DFT results

| crystal | space group | theory | average volume per atom [Å^3/atom] | lab value |
|---|---|---|---|---|
| ZrNbN2 | P4/mmm, No. 123 | SevenNet-0 (machine-learned potential) | 11.8 | - |
| ZrPtSe4 | P2/m, No. 10 | optB88-vdW | 24.1 | - |
| MnCoP | Pnma, No. 62 | DFT-PBEsol | 10.8 | volume 11.64 Å³/atom (diffraction) |
| Ba2OS | R-3m, No. 166 | DFT-PBEsol | 25.9 | - |
| HfZrC2 | P4/mmm, No. 123 | DFT-PBE | 12.7 | - |
| Cs2H4AsPO8 | Pm, No. 6 | DFT-PBEsol | 15.1 | - |
| AuCdSb | F-43m | PET-OMAD-S (machine-learned potential) | 23.5 | - |
| GeTiO4 | P312, No. 149 | DFT-r2SCAN | 21.1 | - |
| rhombohedral barium titanate | - | DFT-PBE | 13.5 | volume 12.83 Å³/atom (diffraction) |
| KRbWCl6 | F-43m, No. 216 | DFT (LDA) | 23.6 | - |
| In2GaAlSb4 | Cm, No. 8 | DFT (LDA) | 30.8 | - |
| IrCo3 | P-6m2, No. 187 | PET-OMat-S (machine-learned potential) | 12.1 | - |
| rutile (titanium dioxide) | - | WC | 10.4 | volume 10.41 Å³/atom (diffraction) |
| Ni3Cu2 | I4/mmm, No. 139 | DFT-PBEsol | 10.7 | - |
| BaSbCl | Cc, No. 9 | DFT-PBE | 38.2 | - |
| TaMoN2 | P6_3/mmc, No. 194 | DFT-PBE | 10.5 | - |